Simulation summary

With SevenNet-l3i5 (machine-learned potential), we obtain for Cs2NaZnF6 (Fm-3m) (at 8 GPa) a volume per atom of 14.8 Å^3/atom.
With HSE06, we obtain for TiTaNi2Al4 intermetallic (Pmm2, no. 25) (-2% uniaxial strain along [001]) a calculated bandgap energy of 0.00 eV.
With PET-MAD-S 1.6 (machine-learned potential), we obtain for chalcopyrite CuInSe2 (I-42d) (-0.8% uniaxial strain along [110]) an E(ε) − E(0) of 0.275 meV/atom and a tension-positive uniaxial stress of -0.448 GPa.
Calculations on LaLuCo2Si2 (lanthanum lutetium cobalt silicide) (Imma, no. 74) (+1.2% uniaxial strain along [100]) with r2SCAN yield a calculated bandgap energy of 0.00 eV.
Calculations on In2GaP2As (I-4m2, no. 119) (+1.5% biaxial strain in the (001) plane) with PBEsol yield an E(ε) − E(0) of 3.062 meV/atom and a mean in-plane normal stress in the tension-positive convention of 1.351 GPa.
With r2SCAN, we obtain for K3NaCl4 (Cmmm) an average electron effective mass of 0.44 m₀.
With GAM, we obtain for ordered Sr0.5Ca0.5SbN (Pm, no. 6) an energy of mixing ΔE_mix (reference states: CaSbN and SrSbN, both in space group P21/m) of 19.90 meV/atom.
With PBEsol, we obtain for TlMgScI2Br4 (C2, no. 5) a heat of formation of -1.47 eV atom⁻¹.
With LDA, we obtain for Nb2N (R-3m) (at 8 GPa) a volume per atom of 13.0 Å^3/atom.
With r2SCAN, we obtain for W2Co3Al intermetallic (Cmmm, no. 65) (remark: doubtful: a missing or small moment may come from starting with too little spin, or none) a theoretical density of 12.79 g/cm^3, an average nearest-neighbor distance of 2.431 Å, an a-axis lattice constant of 4.219 Å, a length of lattice vector b of 12.99 Å, a lattice parameter c of 2.706 Å and a mean W-site bond distance (CN = 8) of 2.605 Å.
With HSE12s, we obtain for Zn2Si (Fm-3m) (+1% biaxial strain in the (001) plane) (remark: without LO-TO splitting) a highest phonon wavenumber at q = 0 (without LO–TO splitting) of 224 1/cm.
Calculations on Al2Sn2Se3S (Fmm2) with r2SCAN yield a longest Se bond length in the first coordination shell of 2.425 Å.
Calculations on Y2BiO2 (yttrium bismuth oxide) (I4/mmm, no. 139) (+2.4% biaxial strain in the (100) plane) with rev-vdW-DF2 yield a calculated bandgap energy of 0.00 eV. When unstrained Y2BiO2 (I4/mmm) is measured, the band gap is 0 eV (a metal, no gap).
With MACE-MPA-0+D3(BJ) (machine-learned potential), we obtain for InGaS3 (indium gallium sulfide) (Cmc21, no. 36) (remark: without LO-TO splitting) a highest phonon wavenumber at q = 0 (without LO–TO splitting) of 370 1/cm.
Calculations on Nb3MoRu2 intermetallic (Cmmm, no. 65) with PET-MAD-S 1.6 (machine-learned potential) (remark: without LO-TO splitting) yield a highest phonon wavenumber at q = 0 (without LO–TO splitting) of 229 1/cm.
Calculations on Mg2AuAlTe4 (magnesium gold aluminum telluride) (I-42m, no. 121) with PBEsol+D3(BJ) yield a heat of formation of -0.43 eV atom⁻¹.
With PBEsol, we obtain for GaAs (gallium arsenide) (P42/mnm, no. 136) (+1.2% biaxial strain in the (001) plane) (remark: without LO-TO splitting) a highest phonon wavenumber at q = 0 (without LO–TO splitting) of 278 1/cm. Measurements on unstrained GaAs (F-43m) find a highest zone-centre phonon of 267.5 cm⁻¹ (zone-centre TO phonon).
With PBEsol, we obtain for NaAgAu2Se2 (sodium silver gold selenide) (C2/m, no. 12) an incompressibility of 21 GPa.
With PBEsol, we obtain for W2Co intermetallic (Fmmm, no. 69) an isotropic aggregate V_S of 2.405 km/s and a θ_D from elastic constants of 336.0 K.
With r2SCAN+D3(BJ), we obtain for ordered Na0.5Li0.5ScTe2 (I-4, no. 82) an average electron effective mass of 1.59 m₀.
Calculations on In6GaSb2As5 (R3m, no. 160) with r2SCAN (remark: without LO-TO splitting) yield a highest phonon wavenumber at q = 0 (without LO–TO splitting) of 247 1/cm.
Calculations on Zr3SiO (Cmcm, no. 63) with rSCAN (remark: doubtful: it includes the strain energy of another functional's geometry) yield a heat of formation of -1.68 eV atom⁻¹.
With OFR2, we obtain for W2IrPt intermetallic (P4/mmm, no. 123) a volume per atom of 15.0 Å^3/atom.
Calculations on Gd2MnCo2 intermetallic (Immm, no. 71) with HSE06 (remark: doubtful: it relaxed to a cell whose proportions differ from the given one's by over 8%) yield a calculated bandgap energy of 0.00 eV.
With r2SCAN, we obtain for B1 cesium fluoride (+1.5% biaxial strain in the (001) plane) a volume per atom of 27.8 Å^3/atom. Measurements on unstrained CsF (Fm-3m) find a volume of 27.11 Å³/atom (diffraction).
With optPBE-vdW, we obtain for ordered W0.5Mo0.5Al (Pmmm, no. 47) a density of states N(E) averaged over approximately E_F ± 0.2 eV of 0.661 states/eV per atom.
Calculations on LiZnSBr (P3m1, no. 156) with r2SCAN (remark: doubtful) yield a directional harmonic mean hole mass ⟨1/m_h*⟩⁻¹ of 0.476 m₀.
Calculations on GaVO4 (gallium vanadate) (I41/amd, no. 141) (at 6 GPa) with r2SCAN (remark: without LO-TO splitting) yield a highest phonon wavenumber at q = 0 (without LO–TO splitting) of 990 1/cm.
Calculations on Ga2O3 (gallium(III) oxide) (R3m, no. 160) (-1.5% biaxial strain in the (0001) plane) with r2SCAN yield a volume per atom of 10.1 Å^3/atom. When unstrained Ga2O3 (C2/m) is measured, the volume is 10.44 Å³/atom (273 K, diffraction).
Calculations on La2O3 (lanthana) (R-3c, no. 167) with HISS yield a calculated bandgap energy of 5.83 eV. Experimentally, La2O3 (hexagonal, P-3m1) has a band gap of 5.8 eV.
With r2SCAN+D3(BJ), we obtain for LaYCu2Se4 (lanthanum yttrium copper selenide) (P-3m1, no. 164) an average electronic part of the relative permittivity of 5.513, a direction-averaged n(0) of 2.348 and a double refraction (n_e − n_o) of 0.181.
Calculations on ordered Sr0.5Ca0.5Ag (Fm-3m, no. 225) with PBEsol (remark: without LO-TO splitting) yield a highest phonon wavenumber at q = 0 (without LO–TO splitting) of 164 1/cm.